Computed values

CeZrPd2Sb2 in P-3m1; MACE-MPA-0 (machine-learned potential) (remark: not the ground state; without LO-TO splitting); ω_max(Γ) 186 1/cm
ordered Ba0.5Sr0.5O2 in No. 65, -0.5% (100) biaxial strain; DFT-r2SCAN (remark: without LO-TO splitting); ω_max(Γ) 933 1/cm
VHfSe2Te2 in No. 10, in the unit cell of HfZrSe2Te2; r²SCAN+D3(BJ) (remark: without LO-TO splitting); ω_max(Γ) 211 1/cm
AlGaBeTe4 in No. 82, (001) biaxial strain, ε∥ = +1.6%, ε⊥ = 0; DFT-HSE06 (remark: without LO-TO splitting); ω_max(Γ) 440 1/cm
2H-tungsten disulphide in No. 194, +2% (0001) biaxial strain; rev-vdW-DF2 (remark: without LO-TO splitting); ω_max(Γ) 421 1/cm [measured: unstrained WS2 (P63/mmc): highest zone-centre phonon 438.3 cm⁻¹ (powder, 300 K, infrared reflectance)]
TiHfSe2Te2 in No. 156, +1% (0001) biaxial strain; rVV10 (remark: without LO-TO splitting); ω_max(Γ) 257 1/cm
K3AuI2 in I4/mmm; rev-vdW-DF2 (remark: without LO-TO splitting); ω_max(Γ) 122 1/cm
gallium(III) arsenide in No. 136, (001) biaxial strain, ε∥ = +3.6%, ε⊥ = 0; DFT-HSE06 (remark: without LO-TO splitting); ω_max(Γ) 262 1/cm [measured: unstrained GaAs (F-43m): highest zone-centre phonon 269.1 cm⁻¹ (polycrystal, 295 K, micro-Raman)]
BiIn4 in No. 164, uniaxial [1-100] strain of -1.6%; MACE-MPA-0 (machine-learned potential) (remark: without LO-TO splitting); ω_max(Γ) 89 1/cm
SrNaP in No. 216; DFT-PBEsol (remark: without LO-TO splitting); ω_max(Γ) 211 1/cm
InCuAg2 in No. 123; DFT-r2SCAN (remark: without LO-TO splitting); ω_max(Γ) 169 1/cm
NiPtSi in No. 131; MACE-MPA-0 (machine-learned potential) (remark: without LO-TO splitting); ω_max(Γ) 372 1/cm
InMgCsBr2Cl4 in No. 5; DFT-r2SCAN (remark: without LO-TO splitting); ω_max(Γ) 301 1/cm
C11b AlCr2 in No. 139, +1.6% (110) biaxial strain; DFT-r2SCAN (remark: without LO-TO splitting); ω_max(Γ) 397 1/cm
La2PdCuGe2 in P-6m2, +2.4% uniaxial strain along [1-100]; SevenNet-0 (machine-learned potential) (remark: without LO-TO splitting); ω_max(Γ) 183 1/cm
ordered BaS0.5Se0.5 in No. 123; DFT-PBEsol (remark: without LO-TO splitting); ω_max(Γ) 144 1/cm
CdMgSi2As4 in No. 82, uniaxial [110] strain of -2.4%; DFT-r2SCAN (remark: without LO-TO splitting); ω_max(Γ) 394 1/cm
SnHfO4 in No. 65, 5 GPa; PET-MAD-S 1.6+D3(BJ) (machine-learned potential) (remark: without LO-TO splitting); ω_max(Γ) 813 1/cm
antimony(III,V) oxide in No. 12; rVV10 (remark: without LO-TO splitting); ω_max(Γ) 782 1/cm
FePt2Cu in P4/mmm; PET-OMat-S (machine-learned potential) (remark: without LO-TO splitting); ω_max(Γ) 241 1/cm
Hf3S3Se2Te in P3m1; r²SCAN+rVV10 (remark: without LO-TO splitting); ω_max(Γ) 318 1/cm
Cs2SrCaBr6 in Fm-3m; DFT-PBEsol (remark: without LO-TO splitting); ω_max(Γ) 211 1/cm
MnCu2Sb in Fm-3m; DFT-r2SCAN (remark: without LO-TO splitting); ω_max(Γ) 150 1/cm
CdZn5S4Se2 in P3m1, +1.12% shear strain between [11-20] and [1-100]; PET-MAD-S 1.6 (machine-learned potential) (remark: without LO-TO splitting); ω_max(Γ) 335 1/cm